Calculated properties

| Compound | Space group | Case | Theory | Remark | Result | experiment |
|---|---|---|---|---|---|---|
| TiNiSi<sub>4</sub> | R-3m | neutral Si<sub>Ti</sub>, simulation box of 24 atoms | DFT-PBE | - | electronic DOS in a window of about ±0.4 eV centered on the Fermi energy 0.357 states/eV per atom | - |
| Ge<sub>3</sub>Si<sub>3</sub>N<sub>8</sub> | C2 | neutral Si<sub>i</sub>, 28-atom cell, chemical potentials of the pure elements | PBE+D3(BJ) | doubtful: it includes the strain energy of another functional's geometry | defect formation enthalpy ΔH<sub>f</sub> 6.13 eV | - |
| TiPtSe2Te2 | - | Sb substituting for Te (next to 3 Ti) in a sheet, 1 in 8 | DFT-PBE | - | electronic DOS in a window of about ±0.4 eV centered on the Fermi energy 0.372 states/eV per atom | - |
| InGa3P4 | R3m | - | SCAN | - | calculated largest eigenvalue gap in the neighborhood of the Fermi level 1.375 eV; calculated E<sub>LUMO</sub> − E<sub>HOMO</sub> 1.375 eV | - |
| Bi<sub>4</sub>S<sub>3</sub>Te<sub>3</sub>(010) slab | Cm | 6.3 Å thick film | RPBE+D3 | doubtful: the cell's symmetry or starting geometry may have kept it from a lower structure | CBM depth below vacuum 4.13 eV | - |
| GeSiO<sub>4</sub>(010) slab | Pc | 21.4 Å thick film | DFT-PBE | - | surface energy 1.37 J/m^2 | - |
| antimony tritelluride | R-3m | - | PBEsol+D3(BJ) | doubtful: it includes the strain energy of another functional's geometry | formation energy per atom -0.10 eV/atom | formation enthalpy -58.9 kJ/mol (at 298 K, by electromotive force measurements) |
| CuInSTe(11-20) slab | R3m | 4.2 Å thick film | rSCAN | doubtful: it includes the strain energy of another functional's geometry | surface energy 0.23 J/m^2 | - |
| orthorhombic SrCuO<sub>2</sub> | - | K<sub>Sr</sub>, 1/8 substitution | DFT (r2SCAN) | doubtful: it includes the strain energy of another functional's geometry | substitution energy 2.95 eV | - |
| Ge<sub>2</sub>As<sub>2</sub>O | Cmc2<sub>1</sub> | - | DFT-PBEsol | - | directional harmonic mean hole mass ⟨1/m<sub>h</sub>*⟩⁻¹ 0.365 m_0 | - |
| Ga<sub>3</sub>Al<sub>3</sub>P<sub>2</sub>N<sub>4</sub> | Cm | C<sub>P</sub> (next to 3 Al and 1 Ga), 1/6 substitution | DFT-PBE | - | net spin magnetic moment per cell 0.943 μB; maximum spin magnetic moment on a single atom 0.134 μB | - |
| PdPtGe2 | Pmn21 | - | SevenNet-l3i5 (machine-learned potential) | - | formation energy per atom -0.48 eV/atom | - |
| W<sub>2</sub>S<sub>3</sub>Se | P3m1 | - | B3LYP | - | calculated largest eigenvalue gap in the neighborhood of the Fermi level 1.896 eV; calculated E<sub>LUMO</sub> − E<sub>HOMO</sub> 1.896 eV | - |
| orthorhombic zinc silicon nitride(100) slab | Pna2<sub>1</sub> | 13.2 Å thick film | HSE06@PBE | - | VBM depth below vacuum 6.53 eV | - |
| SnSi<sub>2</sub> | Cm | - | DFT-PBEsol | - | lattice parameter along the a axis 7.099 angstrom; unit cell dimension b 12.30 angstrom; lattice constant c 7.108 angstrom; mass density 3.969 g/cm³; mean nearest-neighbour distance 2.426 angstrom; β (conventional cell) 109.4 degrees | - |
| Pd<sub>2</sub>Te<sub>2</sub>SeS | Pm | - | rev-vdW-DF2 | - | electronic DOS in a window of about ±0.4 eV centered on the Fermi energy 0.428 states/eV per atom | - |